First-principles data

DFT-HSE06 run on Bi₂O₂(TeO₃) (Cmc2₁, No. 36) finished: computed min. direct gap = 3.73 eV; vs measured: Bi2O2(TeO3) (Aem2): band gap 3.21 eV
DFT-r2SCAN run on NH₄HPI₃ (P1̄, No. 2) finished: computed min. direct gap = 2.81 eV